We ran HSE06 on FeSc(AsO4)2 (No. 119) and found that its high-frequency dielectric constant is 4.14, its optical index n is 2.03, its refractive index anisotropy (Δn) is 0.166, its normal-incidence reflectance below the band gap is 0.116 and its electronic polarisability is 16.4 Å³ per formula unit. We ran r2SCAN on calcium monophosphide (CaP) (No. 189) and found that its strongest IR peak position is 260 cm-1, its intensity of the strongest IR band is 279 km/mol, its IR intensity summed over all modes is 728 km/mol and its highest infrared-active longitudinal optical mode frequency is 332 cm-1. When PbBi2Po2S2 (R-3m) is calculated with r²SCAN+rVV10 (remark: without LO-TO splitting), the highest optical phonon frequency at Γ is 229 cm-1. We ran r²SCAN + SOC on electrons in BaCaGe (Pnma) (remark: The undoped crystal's own electrons and holes change the coefficient by 10 μV/K or more up to 10¹⁸ per cm³ at 600 K and up to 10¹⁹ at 900 K, and the second set's often at heavier doping and lower temperature too. Those values hang on the gap, and on giving electrons and holes the same relaxation time. r2SCAN usually makes a gap too narrow. HSE06 gives these bands a gap of 0.68 eV) and found that its maximum power factor per unit relaxation time (PF/τ) for Seebeck magnitudes ≥ 100 μV/K at 600 K is 8.5 ×10¹⁰ W/(m K² s). We ran r2SCAN on Cu3TaTeSe3 (No. 160) and found that its strongest IR peak position is 278 cm-1, its intensity of the strongest IR band is 119 km/mol, its IR intensity summed over all modes is 177 km/mol and its highest infrared-active longitudinal optical mode frequency is 282 cm-1. When La4N2S3 (No. 58) is calculated with r2SCAN, the specific heat capacity at constant volume cV (T = 298 K) is 0.297 J g⁻¹ K⁻¹. When Ag2HgGeTeS3 (No. 8) is calculated with r2SCAN, the hole Fröhlich coupling constant is 1.2 and the electron polaron coupling constant α is 0.45. When Li10B14O25Cl2 (No. 196) is calculated with r2SCAN, the F_vib including zero-point energy at 50 K is 113 meV per atom, the F_vib including zero-point energy at 100 K is 112 meV per atom, the F_vib including zero-point energy at 200 K is 108 meV per atom, the F_vib including zero-point energy at 298 K is 99 meV per atom, the F_vib including zero-point energy at 600 K is 45 meV per atom and the F_vib including zero-point energy at 1000 K is -76 meV per atom. We ran r2SCAN on Mg4CdS5 (P3m1) (at 300 K) and found that its frequency at 50% cumulative lattice thermal conductivity for 100 nm grains is 110 cm-1 and its frequency at 90% cumulative lattice thermal conductivity for 100 nm grains is 199 cm-1. We ran r2SCAN on GaAl3O6 (No. 2) (at 300 K) and found that its κph ∥ a is 22 W m⁻¹ K⁻¹, its LTC along the b-axis is 25 W m⁻¹ K⁻¹ and its κL,c is 19 W m⁻¹ K⁻¹. We ran r2SCAN on LaAl12O19 (P63mc) and found that its dω/dP of the highest-frequency phonon is 4.7 cm-1/GPa, its mode Grüneisen parameter γ(ω_max) is 1.17, its minimum mode Grüneisen parameter γ_min (ω ≥ 50 cm-1) is -2.44 and its modulus of volume elasticity is 205 GPa. We ran HSE06 on Ba3Sr2CaS6 (No. 12) and found that its high-frequency dielectric constant is 4.33, its optical index n is 2.08, its refractive index anisotropy (Δn) is 0.008, its normal-incidence reflectance below the band gap is 0.123 and its electronic polarisability is 43.8 Å³ per formula unit. We ran r2SCAN on KYW2O8 (C2/c) and found that its high-frequency dielectric constant is 4.02, its ionic permittivity is 8.66, its optical index n is 2.01, its refractive index anisotropy (Δn) is 0.075, its normal-incidence reflectance below the band gap is 0.112 and its electronic polarisability is 18.9 Å³ per formula unit. Experimentally, KYW2O8 (C2/c) has a refractive index of 1.975 (at 1060 nm, least principal value, Sellmeier fit to minimum-deviation measurements). When Sr2CoN2 (No. 139) is calculated with r²SCAN and HSE06, the strongest IR peak position is 707 cm-1, the intensity of the strongest IR band is 1940 km/mol, the IR intensity summed over all modes is 3930 km/mol and the highest infrared-active longitudinal optical mode frequency is 820 cm-1. We ran r2SCAN on L10 FePd (P4/mmm) and found that its root-mean-square displacement of Fe along one axis at 0 K is 0.044 Å and its root-mean-square displacement of Pd along one axis at 0 K is 0.035 Å. We ran r²SCAN + SOC on electrons in Sc2GeS4 (No. 62) and found that its thermopower S with 1e+18 carriers/cm³ at 300 K is -540 μV K⁻¹, its thermopower S with 1e+19 carriers/cm³ at 300 K is -344 μV K⁻¹, its thermopower S with 1e+20 carriers/cm³ at 300 K is -171 μV K⁻¹ and its thermopower S with 1e+21 carriers/cm³ at 300 K is -58 μV K⁻¹. We ran r2SCAN on gallium fluoride (GaF3) (No. 167) (remark: without LO-TO splitting) and found that its highest optical phonon frequency at Γ is 663 cm-1. When Li2CrCl4 (No. 15) is calculated with r²SCAN+U, the u_rms(Cl) along a at 298 K is 0.128 Å, the root mean square displacement (RMSD) of Cl along the crystallographic b axis at 298 K is 0.129 Å and the Cl c-axis RMS displacement at 298 K is 0.139 Å. We ran r²SCAN + SOC on perovskite barium zirconium sulfide (No. 62) (remark: The undoped crystal's own electrons and holes change the coefficient by 10 μV/K or more up to 10¹⁸ per cm³ at 900 K, and the second set's often at heavier doping and lower temperature too. Those values hang on the gap, and on giving electrons and holes the same relaxation time. r2SCAN usually makes a gap too narrow. HSE06 gives these bands a gap of 1.75 eV) and found that its S_undoped(900 K) is -607 μV K⁻¹. We ran r²SCAN+U on CaCrO(PO4) (C2/c) and found that its average self-force constant of Ca is 129 N/m, its average self-force constant of Cr is 367 N/m, its average self-force constant of P is 971 N/m and its average self-force constant of O is 318 N/m. When electrons in LiBeAs (No. 129) is calculated with HSE06 + SOC, the thermopower S with 1e+18 carriers/cm³ at 300 K is -400 μV K⁻¹, the thermopower S with 1e+19 carriers/cm³ at 300 K is -209 μV K⁻¹, the thermopower S with 1e+20 carriers/cm³ at 300 K is -66 μV K⁻¹ and the thermopower S with 1e+21 carriers/cm³ at 300 K is -68 μV K⁻¹. We ran r2SCAN on Sc6Te2S (No. 12) and found that its closest Sc–S contact distance is 2.52 Å and its closest Sc–Te contact distance is 2.95 Å. We ran r2SCAN on BaNiGe (Pnma) and found that its superconducting gap Δ is 0.15 meV, its relative variation of the superconducting energy gap Δ is 100 %, its London magnetic penetration depth is 130 nm, its ξ is 190 nm, its Sommerfeld constant γ including the electron-phonon factor (1 + λ) is 8.1 mJ/(K² mol of formula units) and its DOS at EF summed over both spin channels is 0.75 per eV per atom. When Li6O(PO4)Cl (F-43m) is calculated with r2SCAN, the distance to the convex hull is 5 meV per atom, the atomisation energy per atom is 4.54 eV/atom and the mass density is 2.26 g/cc. We ran r²SCAN+rVV10 and r²SCAN on thorium triselenide (ThSe3) (No. 11) and found that its strongest IR peak position is 144 cm-1, its intensity of the strongest IR band is 280 km/mol, its IR intensity summed over all modes is 561 km/mol and its highest infrared-active longitudinal optical mode frequency is 287 cm-1. When CsBiZnTe3 (No. 63) is calculated with r²SCAN+rVV10, the u_rms(Cs) along a at 298 K is 0.149 Å, the root mean square displacement (RMSD) of Cs along the crystallographic b axis at 298 K is 0.146 Å, the Cs c-axis RMS displacement at 298 K is 0.185 Å, the u_rms(Bi) along a at 298 K is 0.114 Å, the root mean square displacement (RMSD) of Bi along the crystallographic b axis at 298 K is 0.154 Å and the Bi c-axis RMS displacement at 298 K is 0.113 Å. We ran HSE06 + SOC on holes in InNbO3 (R-3) and found that its thermopower S with 1e+18 carriers/cm³ at 900 K is 558 μV K⁻¹, its thermopower S with 1e+19 carriers/cm³ at 900 K is 362 μV K⁻¹ and its thermopower S with 1e+20 carriers/cm³ at 900 K is 177 μV K⁻¹. When CsY(BH4)4 (No. 88) is calculated with r2SCAN (remark: has imaginary modes), the most imaginary phonon frequency is -133 cm-1 and the highest phonon frequency ω_max is 2586 cm-1. When the Ge 3d core level of Pt2Ge3 (No. 62) (reference: germanium, in space group 227) is calculated with r2SCAN, the binding energy below the Fermi energy is 29.03 eV, the core-level ΔEb is -0.33 eV, the initial-state contribution to the binding energy shift is 0.01 eV and the final-state contribution to the core-level shift is -0.33 eV. We ran r2SCAN on Heusler ScCu2Ga and found that its λep is 0.36, its relative contribution of the three lowest phonon branches to λ is 57 %, its superconducting Tc is 0.00 K, its Tc (anisotropic) is 0.00 K, its Sommerfeld constant γ including the electron-phonon factor (1 + λ) is 4.2 mJ/(K² mol of formula units) and its DOS at EF summed over both spin channels is 0.33 per eV per atom. When ilmenite potassium metaantimonate is calculated with r2SCAN, the calculated smallest same-k valence-to-conduction gap with SOC is 3.79 eV. We ran r²SCAN + SOC on holes in Rb2LiVO4 (No. 36) (remark: The holes are so heavy that they may hop rather than move in bands, which the calculation assumes) and found that its thermopower S with 1e+18 carriers/cm³ at 900 K is 838 μV K⁻¹, its thermopower S with 1e+19 carriers/cm³ at 900 K is 639 μV K⁻¹, its thermopower S with 1e+20 carriers/cm³ at 900 K is 441 μV K⁻¹ and its thermopower S with 1e+21 carriers/cm³ at 900 K is 242 μV K⁻¹.